First-principles data

compound  symmetry  system  theory  remark  result  lab value
vacancy-ordered double perovskite Cs₂TiI₆  -  -  PET-OMAD-S (machine-learned potential)  -  volume 40.2 Å³ per atom  -
monoclinic Cu2SiS3  Cc  +3.6% uniaxial strain along [001]  LDA  -  calculated smallest direct gap 0.913 eV  unstrained Cu2SiS3 (Cc): band gap 2.56 eV (powder)
tetragonal LiAlI₄  I4̄, tetragonal  -  N12  doubtful: it relaxed to a cell whose proportions differ from the given one's by over 8%  lowest optical phonon at the zone centre (negative if imaginary) 18.43 cm⁻¹; mean electronic relative permittivity 2.937; long-wavelength refractive index (mean over directions) 1.714; birefringence (extraordinary less ordinary index) 0.023  -
tetragonal YIn₄As₅  I4̄m2, tetragonal  -  PET-OMat-S (machine-learned potential)  -  volume 30.6 Å³ per atom  -
orthorhombic SrZnInAl₂  Imm2, orthorhombic  constrained to the SrZnInGa₂ lattice  PBEsol  -  electron-phonon coupling constant λ 0.318; electrons' mean free path at 300 K 13.81 nm  -
tetragonal ordered Hf₁.₅Ti₀.₅Rh  P4mm, tetragonal  -  PET-OMAD-S (machine-learned potential)  -  energy of formation -0.59 eV per atom  -
orthorhombic ordered AlAs₀.₄Sb₀.₆  Imm2, orthorhombic  -  HSE06  -  calculated smallest direct gap 1.399 eV  -
rhombohedral ordered In₀.₇₅Ga₀.₂₅As₀.₇₅Sb₀.₂₅  R3m, rhombohedral  -  PBEsol  -  elastic constant C44 23.92 GPa; Poisson's ratio (Hill average) 0.286; Vickers hardness (empirical estimate) 4.105 GPa; longitudinal speed of sound in a polycrystal 4.031 km/s; transverse speed of sound in a polycrystal 2.207 km/s; elastic Debye temperature 240.4 K  -
tetragonal BaMg₂AgZn  I4mm, tetragonal  -  AM05  -  density of states within about 0.2 eV of the Fermi level 0.705 states/eV per atom  -
BaSrPBr  R3m  -  PET-OMAD-S (machine-learned potential)  -  volume 33.4 Å³ per atom  -
monoclinic Hf₂N₂AtBr  C2/c, monoclinic  -  optB86b-vdW  -  mean electron mass 0.43 electron masses  -
orthorhombic SrCuO₂  Cmcm, orthorhombic  -  r2SCAN  without LO-TO splitting  top optical phonon 578 cm⁻¹  highest zone-centre phonon 580 cm⁻¹ (single crystal, polarized far-infrared reflectivity fit)
tetragonal Ti₃MoIn₂  P4/mmm, tetragonal  -  HISS  -  density of states within about 0.2 eV of the Fermi level 0.397 states/eV per atom  -
orthorhombic Hf₄PtZn  Cmmm, orthorhombic  -  BLYP  -  density of states within about 0.2 eV of the Fermi level 0.601 states/eV per atom  -
cubic In₂MnZnF₆  Fm3̄m, cubic  -2% biaxial strain parallel to (110)  MACE-MPA-0 (machine-learned potential)  -  volume 15.2 Å³ per atom  -
HgPb2Cl4  C2/m  -  SOGGA11  doubtful: it includes the strain energy of another functional's geometry  energy of formation -0.80 eV per atom  -